Compound; Space group; System; Functional; Remark; Result; observed
In4AsN3; No. 215; -; r2SCAN meta-GGA; -; volume 18.4 Å³/atom; -
NaNbO3; Pna21; +3% biaxial strain in the (001) plane; DFT-LDA; -; volume 11.7 Å³/atom; unstrained NaNbO3 (Pbcm): volume 11.92 Å³/atom (diffraction)
chalcopyrite LiInSe2; I-42d; -; DFT (PBEsol); -; hole mass (harmonic mean over directions) 0.421 m_e; -
Au2Pb; No. 227; +2% equibiaxial strain in (001); DFT (PBEsol); -; mean in-plane stress, positive in tension 1.569 GPa; -
Nb2Ta3Ru3; No. 166; -; DFT (PBE); -; density of states within about 0.2 eV of the Fermi level 0.976 states/eV per atom; -
Ti2CdN2; P4mm; -; DFT (PBE); doubtful; "lattice constant c 5.393 Å; mean distance from the Cd site to its first shell of neighbours 2.295 Å"; -
ZrRuSi; No. 189; -2% equibiaxial strain in (0001); DFT (PBE); -; volume 15.7 Å³/atom; unstrained ZrRuSi (P-62m): volume 15.78 Å³/atom (diffraction)
Sn7CuO8; No. 8; -; HSE06 hybrid DFT; -; largest spin moment on one atom 0.524 μB; -